Ga3AlP2Sb2 in Cmm2, #35, ε_[001] = +1.5%, uniaxial
functional: SevenNet-0 (machine-learned potential)
V/N: 24.9 Å3/atom

Mn2CoGe in F-43m, #216
functional: LDA
total magnetic moment per atom: 0.75 μB/atom
experiment: saturation moment per atom = 0.7475 μB (polycrystal, 5 K, SQUID)

ordered Mg0.25Cd0.75S in P-43m, #215
functional: LDA
calculated energy gap: 1.51 eV

KGeP in R3m
functional: PET-OMat-S (machine-learned potential)
C44: 18.59 GPa
Poisson's ratio ν_H in the Hill approximation: 0.219
longitudinal wave velocity of the polycrystalline aggregate: 4.585 km/s
v_t (polycrystal): 2.751 km/s
Debye temperature from elastic wave velocities: 305.8 K

Mg2SiO4 in Fd-3m, -1.2% biaxial strain in the (001) plane
functional: rigid-ion Morse (force field)
E(ε) − E(0): 2.904 meV per atom
mean in-plane stress (negative in compression): -4.101 GPa

Y6BiO12 in R-3, #148, biaxial ε_∥ = -1.5%, (11-20) plane
functional: HSE06
V/N: 13.6 Å3/atom

CdBeSSe in P3m1, #156
functional: HISS
m_e*: 0.29 mₑ

Ga3Al2Bi3Sb2 in C2, #5
functional: r2SCAN
V/N: 30.9 Å3/atom

ZrSn2S4Se2 in P3m1, #156, at 3 gigapascals
functional: HSE06+D3(BJ)
remark: without LO-TO splitting
maximum zone-center phonon frequency (no LO-TO splitting): 377 cm^-1

manganese monotelluride in P63/mmc, #194
functional: LDA
remark: not the ground state
density of states N(E) averaged over approximately E_F ± 0.4 eV: 1.215 states/eV per atom
spin polarization near the Fermi level: -47.16 %
maximum atom-resolved spin moment: 3.209 Bohr magnetons
experiment: ordered moment = 4.62 μB (for Mn, at 2 K, by neutron diffraction, on a single crystal)

KRbCdFCl3 in Imm2, #44
functional: r2SCAN
remark: doubtful: the cell and its end members may not have kept one structure
ΔH_mix relative to Rb2CdFCl3 (Immm) and K2CdFCl3 (Immm): 0.662 meV per atom

LiCu2Si in Fm-3m, #225, at 5 gigapascals
functional: WC
density of states N(E) averaged over approximately E_F ± 0.2 eV: 0.215 states/eV per atom
average Fermi velocity: 10.86 10⁵ m/s

ordered Hg0.5Zn0.5Se in Cm, #8, at 4 gigapascals
functional: HSE06
calculated minimum direct energy gap: 1.088 eV

cadmium thioindate in I-42m, #121
functional: PBEsol
V/N: 25.0 Å3/atom
experiment: CdIn2S4 (Fd-3m): volume = 22.48 Å³/atom (diffraction)

Ge2SSe2Te in P3m1, #156
functional: r²SCAN+rVV10
minimum optical phonon frequency ω_min at the Γ point (imaginary modes negative): 23.87 cm^-1

GaAl2B2N5 in Imm2, #44, at 4 gigapascals
functional: HSE06
calculated minimum direct energy gap: 4.164 eV